DFT results

Mg2Sc6N(111) surface (Fm-3m, #225), film thickness 10.4 Å
functional: GGA-PBEsol
work function: 4.0 eV

Pd4NiAl5(110) surface (P4/mmm, #123), film thickness 6.3 Å
functional: r2SCAN meta-GGA
work function: 4.8 eV

Pt2NiAg (P4/mmm), (110) surface, 3.9 Å film
functional: r2SCAN meta-GGA
remark: doubtful
work function: 5.1 eV

LaRhSn2(100) surface (Cmcm, #63), film thickness 4.5 Å
functional: GGA-PBEsol
work function: 3.5 eV

WMoGe4(010) surface (Cmmm, #65), film thickness 12.3 Å
functional: r2SCAN+SOC
work function: 4.5 eV

ScTiCu4Al2(110) surface (I41/amd, #141), film thickness 4.3 Å
functional: GGA-PBEsol
work function: 4.1 eV

alpha-FeSi2(001) surface, film thickness 5.1 Å
functional: optB88-vdW
work function: 5.4 eV
lab value: FeSi2 (Cmce): work function = 4.7 eV (film, ultraviolet photoelectron spectroscopy)

Y2Ge3(001) surface (Immm, #71), film thickness 12.5 Å
functional: BEEF-vdW
work function: 2.6 eV

Zr3Ag5(110) surface (P4/mmm, #123), film thickness 4.7 Å
functional: GGA-PBEsol
work function: 4.2 eV

Y2Ni2Sn (P4/mbm), (100) surface, 10.9 Å film
functional: r2SCAN meta-GGA
work function: 2.9 eV

ZrCd(110) surface (P4/nmm, #129), film thickness 8.7 Å
functional: HISS
work function: 3.6 eV

Nb10Mo(001) surface (C2/m, #12), film thickness 18.5 Å
functional: SG4
work function: 3.7 eV

Y3PtAu2In3(10-10) surface (P-62m, #189), film thickness 19.9 Å
functional: HSE06 hybrid DFT
work function: 3.5 eV

ThAu2In, (110)-oriented slab, thickness ~12 Å, Hg replacing the outermost Au atoms
functional: HSEsol
work function: 4.0 eV

BaLaPd2P2(11-20) surface (P-3m1, #164), film thickness 6.3 Å
functional: r2SCAN meta-GGA
work function: 3.4 eV

WFe2Ni (I-4m2), (100) surface, 7.2 Å film
functional: r2SCAN+rVV10
work function: 4.7 eV

HfZrS2Se2, point defect As_S (next to 2 Hf and 1 Zr) in a sheet, 1 of 12 replaced
functional: HSE06 hybrid DFT
remark: doubtful
work function: 6.1 eV

V3W3Cr2, (010)-oriented slab, ~8 Å thick ({110} of the parent tetragonal lattice), outermost V replaced by Nb
functional: EV93
work function: 4.2 eV

CaAuInGa (C2/m), (110) surface, 8.2 Å film
functional: r2SCAN+D4
work function: 3.0 eV

Ru2PtGa3(101) surface (P4/mmm, #123), film thickness 8.6 Å
functional: r2SCAN+rVV10+SOC
work function: 4.2 eV

NiCuTe, (001)-oriented slab, approximately 12 Å thick, indexed in the unit cell of the ordered structure
functional: MS-PBEl
work function: 4.1 eV

UTcC2(001) surface (Pnma, #62), film thickness 16.4 Å
functional: HSE06 hybrid DFT
work function: 4.8 eV

RhAl8 (I4/mmm), (100) surface, 16.8 Å film
functional: r2SCAN+SOC
work function: 4.0 eV

Y2Cu2Ga(110) surface (Cmmm, #65), film thickness 11.6 Å
functional: optB88-vdW
work function: 2.6 eV